With r²SCAN, we obtain for orthorhombic Ga2NAs (Pmn21, orthorhombic) a density ρ of 5.811 g cm⁻³, an average distance from each atom to its closest neighbor of 2.072 Å, an a-axis lattice constant of 3.591 Å, a b of 7.314 Å, a c-axis lattice parameter of 4.969 Å and a ⟨dNN⟩ (N site, 4-fold coordination) of 2.031 Å.

Calculations on Mn2Ni4TlGa (R-3m) with vdW-DF-cx (remark: doubtful: it includes the strain energy of another functional's geometry) yield an E_f of 0.00 eV/atom.

Calculations on Sr2CuO3 (Immm) with GGA-PBE yield a volume per atom of 15.0 Å³/atom. In experiments on it, the volume is 14.54 Å³/atom (diffraction).

Calculations on hexagonal Nb5P6 (P63/mcm, hexagonal) with GGA-PBEsol yield an E_f of -0.75 eV/atom.